DFT results

Task: estimate the PW91 result for a two-dimensional crystal of CdZnF₄ (+2.4% uniaxial strain along the shortest lattice vector).
Answer: calculated smallest direct gap 4.076 eV

Q: What does HSE06@PBE give for In₄Ga₄SSe₇ [Pm] (+2.4% axial strain in the [010] direction)?
A: The calculated smallest direct gap is 1.013 eV.

Task: estimate the B3LYP result for ZnTe [F-43m].
Answer: calculated smallest direct gap 2.566 eV
In the lab, ZnTe (F-43m) shows a band gap of 2.26 eV.

Task: estimate the r2SCAN+D3(BJ) result for Sb4S3Se3 [P21/m] (-1% biaxial strain in the (001) plane).
Answer: calculated smallest direct gap 1.214 eV
Measurements on Sb4S3Se3 (alloy, Pnma) find a band gap of 1.33 eV (nanostructure, optical absorption).

Q: What does HSEsol give for TlPbI₃ (thallium lead triiodide) [Cmcm] (applied [001]–[100] shear of +3%)?
A: The calculated smallest direct gap is 2.807 eV.
In the lab, unstrained TlPbI3 (Cmcm) shows a band gap of 2.3 eV.

Task: estimate the GW (G0W0@PBE) result for As₂S₃ (arsenious sulfide) [C2/m] (fixed As₂Se₃ cell).
Answer: calculated smallest direct gap 1.324 eV
In the lab, unstrained As2S3 (phase not stated) shows a smallest direct gap of 2.9 eV (single crystal, 10 K, strong direct-transition edge, optical absorption).

Q: What does SCAN give for InAlPSb [Pmm2]?
A: The calculated smallest direct gap is 0.353 eV.

Q: What does r²SCAN give for Cs₂ClBr [P4/mmm] (biaxially strained by +1.5% in the (001) plane)?
A: The calculated smallest direct gap is 5.250 eV.

Q: What does PBEsol0 give for Cd₂SSe [P3m1]?
A: The calculated smallest direct gap is 2.099 eV.

Q: What does PBE give for t-zirconium(IV) oxide (biaxially strained by -2.4% in the (001) plane)?
A: The calculated smallest direct gap is 4.274 eV.
In experiments on ZrO2 (tetragonal, P42/nmc), the smallest direct gap is 5.87 eV (film, nanostructure, 5 nm layers in Al2O3 nanolaminate, Al2O3 absorption subtracted, optical transmission and reflection).

Task: estimate the rev-vdW-DF2 result for LiNbO₃ (lithium metaniobate) [C2/m] (-1.6% axial strain in the [010] direction).
Answer: calculated smallest direct gap 3.580 eV
Experimentally, unstrained LiNbO3 (R3c) has a smallest direct gap of 4.0 eV (single crystal, 298 K, direct transition).

Task: estimate the PBE result for wurtzite cadmium monosulfide.
Answer: calculated smallest direct gap 1.072 eV
In experiments on it, the band gap is 2.42 eV (bulk).

Task: estimate the HSE06@PBE result for S [P3121].
Answer: calculated smallest direct gap 3.674 eV

Task: estimate the HSE06@PBE result for BeCd₃O₄ [P3m1].
Answer: calculated smallest direct gap 1.440 eV

Task: estimate the HSE06@PBE result for 2H-gallium monosulfide (P63/mmc before relaxation).
Answer: calculated smallest direct gap 2.685 eV
When it is measured, the smallest direct gap is 3.05 eV (hexagonal).

Q: What does PBEsol give for a two-dimensional crystal of GaSe (gallium monoselenide)?
A: The calculated smallest direct gap is 2.196 eV.

Task: estimate the HSE06@PBE result for Rb3NaMg4F12 [Im-3m].
Answer: calculated smallest direct gap 8.858 eV

Task: estimate the GW (G0W0@PBE) result for YNbO4 [P-4m2] (at 4 GPa).
Answer: calculated smallest direct gap 3.154 eV
Measurements on YNbO4 (C2/c) at ambient pressure find a band gap of 4.1 eV (powder, absorption edge and luminescence excitation).

Task: estimate the r2SCAN+rVV10 result for BaTi₂O₅ (BT2) [C2].
Answer: calculated smallest direct gap 2.984 eV

Task: estimate the PBE0 result for InTe [P63/mmc].
Answer: calculated smallest direct gap 1.548 eV
In experiments on InTe (P63/mmc), the band gap is 1.8 eV (film, 2 layers, scanning tunnelling spectroscopy).

Q: What does HSE06@PBE give for Al₄PAs₂Sb [Pmm2] (+1% axial strain in the [001] direction)?
A: The calculated smallest direct gap is 1.628 eV.

Q: What does HSE06@PBE give for MgCd2ZnO4 [Pm]?
A: The calculated smallest direct gap is 2.036 eV.

Task: estimate the HSE06@PBE result for Ge₂NCl [Pmn2₁].
Answer: calculated smallest direct gap 1.528 eV

Task: estimate the HSE06 result for PbTi₂SnO₆ [P4/mmm].
Answer: calculated smallest direct gap 2.295 eV